Task: estimate the HSE result for VS2 in P6_3mc (on the lattice of SnS2).
Answer: net magnetic moment 0.33 μB per atom

Task: estimate the r²SCAN result for Ti5TlS8 in C2/m (+1.2% biaxial strain in the (001) plane).
Answer: volume 19.0 Å³ per atom

Q: What does PW91 give for Na2Te in Fm-3m (+1.6% uniaxial strain along [111]) (remark: without LO-TO splitting)?
A: The highest zone-center phonon frequency is 156 cm⁻¹.

Q: What does r²SCAN give for Mo3SnS8 in P-6m2 (remark: doubtful: it includes the strain energy of another functional's geometry)?
A: The formation energy is -0.69 eV per atom.

Q: What does GGA-PBE give for Al2PAs in R3m (-0.75% biaxial strain in the (0001) plane)?
A: The energy relative to the unstrained cell is 1.367 meV/atom and the mean in-plane stress, positive in tension is -1.289 GPa.

Q: What does HSE give for PbGa2CaO6 in R-3 (at 3 GPa)?
A: The computed band gap is 3.76 eV.

Task: estimate the GGA-PBE result for HgInAsS3 in Cc (+1.5% biaxial strain in the (001) plane, other dimensions held).
Answer: mean distance to the nearest neighbour 2.435 Å, shortest distance from As to its first shell of neighbours 2.266 Å and longest distance from As to its first shell of neighbours 2.357 Å

Task: estimate the GGA-PBE result for CaCu5-type Pt5Nd (-1% uniaxial strain along [0001]).
Answer: mean transverse strain 0.320 %

Task: estimate the LDA result for HfSiC2 in P3m1.
Answer: mean electron effective mass 0.77 electron masses

Q: What does LDA+U give for Ti2SnBa3O9 in Cmmm?
A: The volume is 13.0 Å³ per atom.

When unstrained GaSb (zincblende, F-43m) is measured, the band gap is 0.7 eV (300 K).
Task: estimate the B3LYP+SOC result for zincblende GaSb in F-43m (-0.75% biaxial strain in the (110) plane).
Answer: computed band gap 0.40 eV

Task: estimate the r²SCAN result for VFeSr2O6 in I4/m.
Answer: computed gap between filled and empty bands at the mesh's k-points, which can be wider than the band gap (0 if under 0.1 eV) 1.24 eV